Compound, Space group, Case, Theory, Remark, Result, measured
Se, P3221, -, r²SCAN+D3(BJ), -, conduction-band effective mass 0.44 m_e, -
NbSiC₂, "P4̄m2, no. 115", -, rVV10, doubtful: it includes the strain energy of another functional's geometry, ΔH_f 0.22 eV/atom, -
Cs₂Pt₃S₂Se₂, "Fmm2, no. 42", -, GGA-PBEsol, doubtful, conduction-band effective mass 0.98 m_e, -
Ge₂SiC, "R3m, no. 160", external pressure of 3 GPa, LAK, -, calculated band gap 0.00 eV, -
InBP₂, "P3m1, no. 156", +1% strain applied along the [0001] axis, DFT-LDA, -, D(E) averaged from about 0.2 eV below to about 0.2 eV above E_F 0.122 states/eV per atom, -
HfSnSiGeO₈, "I4̄m2, no. 119", -, SevenNet-0 (machine-learned potential), without LO-TO splitting, highest optical phonon frequency at Γ 934 cm⁻¹, -
gallium aluminum selenide GaAlSe₃, "R3̄c, no. 167", -, GGA-PBEsol, -, atomic volume 21.5 Å3/atom, -
cadmium hafnium tin oxide Cd₄HfSnO₈, "P2/m, no. 10", -, GGA-PBEsol, -, conduction-band effective mass 0.18 m_e, -
cadmoselite (cadmium(II) selenide), -, -, GGA-PBEsol, -, lattice constant a 4.295 Å; unit-cell parameter c 7.013 Å; D_calc 5.672 g/cc; mean nearest-neighbor separation 2.629 Å, "a = 4.3 Å (hexagonal, point group 6mm, single crystal), density = 5.655 g/cm³ (hexagonal, single crystal, 298 K)"
ruthenium molybdenum nitride RuMoN₂, "R3̄m, no. 166", external pressure of 4 GPa, PBE+SOC, -, D(E) averaged from about 0.2 eV below to about 0.2 eV above E_F 0.706 states/eV per atom; average Fermi velocity 4.443 10⁵ m/s, -
GdCr4Si2, P42/mnm, -, PBE+U, -, atomic volume 14.5 Å3/atom, -
tungsten titanium vanadium oxide WTiV₂O₈, "C2/m, no. 12", +3% strain applied along the [100] axis, GGA-PBEsol, -, net spin moment 0.31 μB/atom, -
scandium indium nitride ScInN₂, "P3m1, no. 156", -, GW (G0W0@PBE), -, calculated band gap 2.16 eV, -
Sc2Ru3Cu3C2, P-4m2, -, r²SCAN, -, ΔH_f -0.12 eV/atom, -
Ba₂Zr₆BCl₁₇, "I4/m, no. 87", +2.4% (110) biaxial strain, GGA-PBEsol, -, atomic volume 25.6 Å3/atom, unstrained Ba2Zr6BCl17 (I4/m): volume = 25.01 Å³/atom (diffraction)
Ge3C, R3m, -, PET-OMat-S (machine-learned potential), -, bulk modulus K 82 GPa, -
In3GaSe3S, P3m1, +1.6% biaxial strain in the (0001) plane, DFT-LDA, -, lowest optical phonon frequency at Γ (imaginary shown as negative) 20.74 cm⁻¹, -
lutetium gallium oxide LuGaO₃, "Cm, no. 8", -, GGA-PBEsol, -, Θ_D (elastic) 249.2 K, -
niobium tungsten titanium oxide NbWTi₂O₈, "Imm2, no. 44", -, GGA-PBE, -, atomic volume 11.3 Å3/atom, -
niobium titanium oxide Nb₃TiO₈, "P2/m, no. 10", -1.5% strain applied along the [001] axis, GGA-PBEsol, -, maximum distance from Nb to its first-shell neighbors 2.059 Å; ⟨ε_⊥⟩ 0.597 %, -
Nb₄S₃Se₅, "P3m1, no. 156", "(0001) plane strained biaxially by +3%, remaining dimensions unchanged", r²SCAN, "doubtful: the average over energy may be far from the value at the Fermi level itself, and can even change the other way", D(E) averaged from about 0.4 eV below to about 0.4 eV above E_F 0.715 states/eV per atom, -
lanthanum bismuth chromium oxide LaBiCr₂O₆, "R3, no. 146", external pressure of 5 GPa, HSE, -, net spin moment 0.00 μB/atom, -
low quartz (silicon(IV) oxide), -, -, GGA-PBEsol, -, arithmetic mean of the Voigt and Reuss shear moduli 38.53 GPa; Hill-averaged Young's modulus 83.40 GPa; single-crystal elastic constant C11 73.69 GPa; single-crystal elastic constant C12 8.31 GPa; single-crystal elastic constant C13 10.64 GPa, "shear modulus = 45 GPa (quartz), Young's modulus = 95.6 GPa (single crystal, Hill average of measured single-crystal constants), C11 = 86 GPa (quartz, single crystal, X-cut), C12 = 7.04 GPa (quartz, trigonal, single crystal, 298 K), C13 = 11.91 GPa (quartz, trigonal, single crystal, 298 K)"
BaSrZrTiO6, F-43m, -1% biaxial strain in the (001) plane, r²SCAN, -, ΔE vs. the undeformed cell 3.456 meV/atom; average of the two in-plane principal stresses (tension taken as positive) -3.897 GPa, -
WReS₃Te, "P3m1, no. 156", -, PBE+D3(BJ), without LO-TO splitting, highest optical phonon frequency at Γ 425 cm⁻¹, -
Cu-Zn compound Cu₃Zn₂, "R3̄m, no. 166", -, PET-MAD-S 1.6 (machine-learned potential), -, ΔH_f -0.02 eV/atom, -
sodium silver nickel oxide Na₈Ag₆Ni₂O₉, "P3̄, no. 147", -, PBE+U, -, atomic volume 14.5 Å3/atom, -
B-alpha caesium tin iodide, -, -, r²SCAN, -, lattice constant a 6.243 Å; D_calc 4.316 g/cc; mean nearest-neighbor separation 3.380 Å; shortest I–neighbor distance in the first coordination shell 3.121 Å; maximum distance from I to its first-shell neighbors 3.121 Å, "a = 6.219 Å (α, cubic perovskite, high-temperature phase, stable above 426 K)"
titanium tantalum oxide TiTaO₄, "P4̄m2, no. 115", -, MACE-MPA-0 (machine-learned potential), -, lowest optical phonon frequency at Γ (imaginary shown as negative) -136.5 cm⁻¹, -
barium strontium tin oxide BaSr₂Sn₃O₉, "P4/mmm, no. 123", -, SCAN, doubtful: it includes the strain energy of another functional's geometry, ΔH_f -2.49 eV/atom, -
calcium zinc nitride Ca₂ZnN₂, "I4/mmm, no. 139", +1.2% strain applied along the [110] axis, GGA-PBE, -, atomic volume 16.4 Å3/atom, unstrained Ca2ZnN2 (I4/mmm): volume = 16.26 Å³/atom (diffraction)
Re₄S₅Se₃, "P3m1, no. 156", -, PBE+D3(BJ), -, ΔH_f -0.28 eV/atom, -